First-principles data

Crystal; Space group; System; Functional; Remark; Theoretical band gap [eV]; experiment
scheelite-type CaMoO4 (001) surface; #88; 11.6 Å thick film; HSE06@PBE; -; 5.1; bulk CaMoO4 (I41/a): band gap 4.76 eV (single crystal, optical absorption edge)
Li4SrP2 (10-10) surface; #166; 6.1 Å thick film; DFT-PBE; doubtful: the gap is so narrow that the bands may be crossed or inverted; 0.1; -
zincblende AlN (110) surface; -; 9.3 Å thick film; HSE06@PBE; -; 3.8; bulk AlN (zincblende, F-43m): band gap 5.4 eV (0 K)
WSiGe (0001) surface; #153; 4.5 Å thick film; hybrid DFT (HSE06); -; 0.0; -
InSb2Se4Br; -; 2D sheet; DFT-PBEsol; -; 1.2; -
Bi2Se3 (100) surface; #62; 11.7 Å thick film; r2SCAN+rVV10; -; 1.2; bulk Bi2Se3 (tetradymite, R-3m): band gap 0.27 eV (298 K)
ordered Sn0.5Ge0.5Se; #8; -; B3LYP; -; 1.1; -
Ge3SSeTe (010) surface; #8; 6.0 Å thick film; rev-vdW-DF2; -; 0.6; -
chalcopyrite MgSiN2; I-42d; -; HSE06@PBE; -; 4.8; MgSiN2 (wurtzite-type superstructure, orthorhombic, Pna21): band gap 5.6 eV (powder, X-ray absorption and emission spectroscopy)
BaCaTiNbO6; #99; -; DFT (r2SCAN); -; 0.0; -
hcp Sr (10-10) surface; #194; 10.8 Å thick film; r2SCAN+D4; -; 0.0; bulk Sr (Fm-3m): band gap 0 eV (a metal, no gap)
Zn3CdGe2Si2O12; P1; -; DFT (r2SCAN); -; 3.2; -
SnGeSbGaTe5; #156; -; HSE03; doubtful: the step to a band edge, which was taken from another method's bands, may not hold here; 0.0; -
In4Se3S; Pm; -; r2SCAN+rVV10; -; 0.9; -
NiCoAl; F-43m; -; DFT-PBE; -; 0.0; -
zincblende GaP; #216; -; PBE0@PBE; -; 3.0; band gap 2.25 eV (zincblende, indirect)